{"formula": "MgHgIn", "sg": "Imm2", "xc": "r2SCAN", "E_form [eV per atom]": -0.08}
{"formula": "Hg₂GeS₄", "sg": "I-4", "xc": "HSE06", "calculated energy gap [eV]": 2.01}
{"formula": "Cs₂Ta₃ReO₁₂", "sg": "R3m", "xc": "r2SCAN", "calculated energy gap [eV]": 2.35}
{"formula": "MgGa₂Ge₂O₈", "sg": "P-1", "xc": "r2SCAN", "atomic volume [Å³/atom]": 11.8}
{"formula": "Fe2RhPd", "sg": "I4/mmm", "xc": "r2SCAN", "E_form [eV per atom]": -0.11}
{"formula": "malayaite (CaSnSiO₅)", "xc": "r2SCAN+rVV10", "calculated minimum direct energy gap [eV]": 4.35}
{"formula": "ScRhH", "sg": "P4/mmm", "xc": "r2SCAN", "electrical resistivity at 300 K [μΩ cm]": 6.9}
{"formula": "LuCo₄B₄", "sg": "P4₂/n", "xc": "r2SCAN", "remark": "the magnetic order is undecided", "net magnetization [μB/atom]": 0.00}
{"formula": "Rb₂Ga₂Sb₂O₇", "sg": "P-3m1", "xc": "r2SCAN", "highest zone-centre vibrational wavenumber excluding the longitudinal-optical (LO) shift [cm^-1]": 915, "position of the strongest Raman peak between 120 and 400 cm⁻¹ [cm^-1]": 295, "Raman efficiency of the most intense line between 120 and 400 cm⁻¹ [10⁻⁹ per cm and steradian]": 55.8, "total Raman dS/dΩ (non-LO modes, 120–400 cm⁻¹) [10⁻⁹ per cm and steradian]": 102.7, "area of the most intense Raman band in the 120–400 cm⁻¹ range as a percentage of the full-spectrum area [%]": 17}
{"formula": "GeTe (germanium(II) telluride)", "sg": "P6₃mc", "xc": "HSE06+D3", "net magnetization [μB/atom]": 0.00}
{"formula": "rosiaite-type lead metaantimonate", "xc": "a calculation of effective masses (r2SCAN on HSE06's structure, without spin-orbit coupling)", "minimum eigenvalue of the hole effective-mass tensor [m0]": 0.51, "mh* along the heaviest direction [m0]": 0.94, "VB1–VB2 splitting at the VBM [eV]": 1.46, "minimum interband spacing to the next-higher band over near-edge electron states [eV]": 2.68, "closest approach in energy of the top valence band to the next lower band around the VBM [eV]": 1.28}
{"formula": "CaCl2-type CaBr2", "sg": "Pnnm", "measured": "volume = 32.74 Å³/atom (diffraction)", "xc": "r2SCAN+rVV10", "atomic volume [Å³/atom]": 32.1}